First-principles data

Q: What does DFT-LDA give for BaFeRhP2 (I-4m2)?
A: The formation energy is -1.02 eV per atom.

Q: What does MACE-MPA-0 (machine-learned potential) give for Ti2W3 (R-3m) (remark: without LO-TO splitting)?
A: The highest zone-center phonon frequency is 271 cm⁻¹.

Task: estimate the r2SCAN meta-GGA result for CaCuAl6 (P4/mmm).
Answer: formation energy -0.22 eV per atom

Q: What does DFT (PBEsol) give for Cu2ZnSnSeTe3 (Cm)?
A: The density of states within about 0.2 eV of the Fermi level is 0.092 states/eV per atom, the shear modulus (Hill average) is 22.65 GPa, the Young's modulus (Hill average) is 59.92 GPa, the Poisson's ratio (Hill average) is 0.323, the longitudinal speed of sound in a polycrystal is 3.785 km/s and the transverse speed of sound in a polycrystal is 1.937 km/s.

Q: What does PET-OMAD-S (machine-learned potential) give for BaMg2As2 (I4/mmm)?
A: The mean lattice thermal conductivity at 300 K is 3.122 W/(m K), the lattice thermal conductivity across the c axis at 300 K is 3.911 W/(m K), the lattice thermal conductivity along the c axis at 300 K is 1.545 W/(m K) and the mean lattice thermal conductivity at 300 K with a single isotope of each element is 3.262 W/(m K).

Q: What does r2SCAN+SOC give for LaPt2Al2 (I4/mmm)?
A: The density of states within about 0.2 eV of the Fermi level is 0.617 states/eV per atom.

Task: estimate the M08-SO result for In2BiP (P-4m2).
Answer: calculated band gap 0.78 eV

Q: What does OFR2 give for CuLuSe2 (P3m1)?
A: The volume is 25.4 Å³ per atom.

Task: estimate the r2SCAN meta-GGA result for Hf3PbO8 (I-42m).
Answer: static dielectric constant 152.5

Q: What does MS0 give for SrCuPb (I41md)?
A: The volume is 27.6 Å³ per atom.

When MnFe2Si (Fm-3m) is measured, the saturation moment per atom is 0.55 μB (polycrystal, 3 K, vibrating sample magnetometry).
Task: estimate the r2SCAN+SOC result for full-Heusler MnFe2Si.
Answer: net magnetic moment 0.75 μB per atom

Q: What does PET-OMAD-S (machine-learned potential) give for Hf2N2Se (P6_3/mmc)?
A: The bulk modulus is 163 GPa.

Task: estimate the r2SCAN meta-GGA result for barium hexafluorohafnate (R-3m).
Answer: mean electronic relative permittivity 2.328, long-wavelength refractive index (mean over directions) 1.526 and birefringence (extraordinary less ordinary index) 0.030

Q: What does r2SCAN+rVV10 give for ZrPt3S8 (P-3m1)?
A: The density is 6.589 g/cm³, the mean distance to the nearest neighbour is 2.432 Å, the lattice constant a is 3.577 Å, the lattice constant c is 21.22 Å and the mean distance from the Zr site to its 6 nearest neighbours is 2.546 Å.

Task: estimate the DFT (PBEsol) result for Cs2Na2OAt2 (I4/mmm).
Answer: bulk modulus 13 GPa

Q: What does r2SCAN meta-GGA give for In2AlNAs2 (I-4m2)?
A: The lattice constant a is 3.962 Å, the lattice constant c is 16.66 Å, the density is 5.342 g/cm³, the mean distance to the nearest neighbour is 2.345 Å, the shortest distance from N to its first shell of neighbours is 2.259 Å and the longest distance from N to its first shell of neighbours is 2.259 Å.